Task: estimate the DFT (PBEsol) result for Ba3Na3P2Sb (#189) (remark: doubtful).
Answer: static k value 23.0

Task: estimate the DFT (LDA) result for At3Ga (#12).
Answer: formation energy per atom -0.42 eV per atom

Task: estimate the TM result for ordered In0.5Al2.5N2P (#146).
Answer: theoretical band gap 1.46 eV

Q: What does hybrid DFT (HSE06) give for MnO6SnSr2 (#87)?
A: The atomic volume is 12.0 Å³ per atom.

Q: What does DFT (LDA) give for Pb3Sn2Te6Zn (#38) (with the lattice vectors of Pb3CdSn2Te6)?
A: The DOS within ~0.4 eV of E_F is 0.160 states/eV per atom.

Task: estimate the r²SCAN+D3(BJ)-ATM result for rhombohedral perovskite lanthanum aluminium oxide (-1.5% biaxial strain parallel to (0001)).
Answer: atomic volume 10.6 Å³ per atom
In the lab, unstrained LaAlO3 (R-3c) shows a volume of 10.85 Å³/atom (diffraction).

Q: What does OFR2 give for Ta2GaC MAX phase (P63/mmc) (+2.4% uniaxial strain along [1-100], other dimensions held)?
A: The DOS within ~0.2 eV of E_F is 0.409 states/eV per atom.

Task: estimate the rev-vdW-DF2 result for Ge2Pd3Ru3Si (#174).
Answer: DOS within ~0.2 eV of E_F 0.985 states/eV per atom

Q: What does r²SCAN+SOC give for CuMg2Ti (#139)?
A: The DOS within ~0.2 eV of E_F is 0.558 states/eV per atom.

Task: estimate the DFT (LDA) result for Re3S2SeTe3 (#8) (external pressure of 6 GPa).
Answer: theoretical band gap 0.00 eV

Q: What does HISS+SOC give for ordered In0.6Al0.4As0.4Sb0.6 (#44)?
A: The theoretical E_g (direct) is 0.858 eV.

Task: estimate the RS-DDH result for KNa2SbO4 (I-42m) (on the lattice of RbNa2SbO4).
Answer: theoretical E_g (direct) 6.186 eV

Task: estimate the DFT (r2SCAN) result for TaVIr2O8 (Immm) (-0.5% biaxial strain in the (001) plane).
Answer: theoretical band gap 0.00 eV

Q: What does DFT (PBEsol) give for B5Bi2As2Sb (R3m) (-1% biaxial strain in the (0001) plane) (remark: without LO-TO splitting)?
A: The top zone-centre optical mode is 674 1/cm.

Q: What does sX-LDA give for ordered Sc0.5In0.5N (#115) (-0.75% [001] uniaxial strain)?
A: The theoretical band gap is 1.90 eV.

Q: What does SCAN+rVV10 give for CrC (Cmcm)?
A: The formation energy per atom is 0.46 eV per atom.

Q: What does DFT (r2SCAN) give for ScCoMnGe2 (F222)?
A: The DOS within ~0.4 eV of E_F is 0.579 states/eV per atom, the spin polarisation near the Fermi level is 10.46 %, the maximum zone-centre phonon frequency ω_max of the modelled cell is 316.1 1/cm and the maximum site-projected spin moment is 3.255 μB.

Task: estimate the DFT (LDA) result for CaAgSeCl (R-3m).
Answer: wavenumber of the lowest-lying optical phonon at the Brillouin zone centre (negative if imaginary) 52.22 1/cm

Task: estimate the optB86b-vdW result for TiZr2 (#139).
Answer: DOS within ~0.2 eV of E_F 1.495 states/eV per atom and avg. Fermi velocity v_F 2.767 10⁵ m/s

Q: What does PBEsol+D3(BJ) give for moissanite-6H (carborundum) (+0.5% biaxial strain parallel to (10-10))?
A: The theoretical band gap is 1.83 eV.
Measurements on unstrained SiC (6H, P63mc) find a band gap of 2.9 eV (300 K, indirect).

Task: estimate the PET-OMat-S (machine-learned potential) result for Ir3PtSc4 (#139).
Answer: bulk elastic modulus 153 GPa

Task: estimate the hybrid DFT (HSE06) result for Te4V3 (#176).
Answer: formation energy per atom -0.42 eV per atom

Task: estimate the BEEF-vdW result for IrLa2Te (#166).
Answer: elastic modulus C13 44.83 GPa, elastic modulus C33 96.61 GPa, elastic modulus C44 31.09 GPa, Voigt-Reuss-Hill Poisson ratio ν_VRH 0.303, longitudinal wave velocity of the polycrystalline aggregate 3.478 km/s and polycrystalline transverse sound velocity 1.847 km/s

Task: estimate the DFT (r2SCAN) result for AgCuGa2Se4 (#121) (with the lattice vectors of AgCuAl2Se4).
Answer: wavenumber of the lowest-lying optical phonon at the Brillouin zone centre (negative if imaginary) 45.81 1/cm